We ran DFT (PBE) on ordered In0.5Ga0.5Sb [P3m1] (ε_[1-100] = -1%, uniaxial) and found that its mean transverse normal strain is 0.243 %.
We ran DFT (PBE) on ordered Sn0.125Ge0.125Si0.75 [P-42m] (ε_[110] = +0.75%, uniaxial) and found that its unit cell dimension a is 5.663 Å, its lattice constant c is 5.636 Å, its calculated density is 3.306 g cm⁻³, its average nearest-neighbor distance ⟨dNN⟩ is 2.424 Å, its minimum first-shell coordination distance d_min of Ge is 2.441 Å and its longest center-to-vertex distance in the Ge coordination polyhedron is 2.446 Å.
We ran r2SCAN meta-GGA on a sheet of GaSe and found that its unit cell dimension a is 3.768 Å, its average nearest-neighbor distance ⟨dNN⟩ is 2.452 Å and its z_max − z_min of the atomic positions is 4.754 Å.
When IrCuAl2 [Cmme] (+2.4% equibiaxial strain in (010)) is calculated with DFT (PBE), the calculated VBM–CBM gap is 0.00 eV.
When GaS [R-3m] (+1.2% biaxial strain in the (0001) plane) is calculated with SevenNet-0+D3(BJ) (machine-learned potential), the E_strain is 2.347 meV/atom and the half-trace of the in-plane stress tensor (compression negative) is 1.398 GPa.
When TiOHCl [Pmm2] (-0.8% equibiaxial strain in (001)) is calculated with DFT (PBEsol), the longest center-to-vertex distance in the H coordination polyhedron is 0.995 Å and the strain perpendicular to the (001) plane is 0.425 %.
When Th2Sn3Bi3 [R-3m] (ε_[0001] = -1.5%, uniaxial) is calculated with PET-OMat-S (machine-learned potential), the average volume per atom is 28.9 Å3/atom.
When ordered Sn0.5Ge0.5S0.25Se0.75 [Pm] is calculated with rev-vdW-DF2, the E_form is -0.38 eV per atom.
We ran DFT (PBE) on SnCdO2 [Cm] (Cm configuration, 33% heteroatomic pairs) and found that its DOS within ~0.4 eV of EF is 0.085 states/eV per atom and its total energy with respect to the Cm configuration with 100% unlike-atom pairs is 91.29 meV/atom.
We ran PBE+D3(BJ) on GaAlO3 [Cm] and found that its calculated lowest direct band-gap energy E_dir is 3.403 eV. When GaAlO3 (alloy, R-3c) is measured, the band gap is 6.45 eV (film, XPS energy-loss onset).
When Mo2Ta2S7Se [P3m1] is calculated with PBE+D3(BJ), the DOS within ~0.4 eV of EF is 0.334 states/eV per atom.
We ran rev-vdW-DF2 on ZrMoS4 [P-6m2] and found that its average volume per atom is 19.9 Å3/atom.
We ran rev-vdW-DF2 on hcp Ti and found that its Debye characteristic temperature from elastic data is 379.3 K. When it is measured, the Debye temperature is 420 K (α, calorimetric).
When GeCO4 [Cc] is calculated with DFT-LDA, the calculated VBM–CBM gap is 3.36 eV.
When ordered PbS0.8Te0.2 [I-4m2] is calculated with PET-OMat-S (machine-learned potential) (remark: without LO-TO splitting), the top zone-centre optical mode is 216 1/cm.
When Pb2SnTiO6 [P4/mmm] is calculated with CHGNet 0.3.0+D3(BJ) (machine-learned potential), the average volume per atom is 13.1 Å3/atom.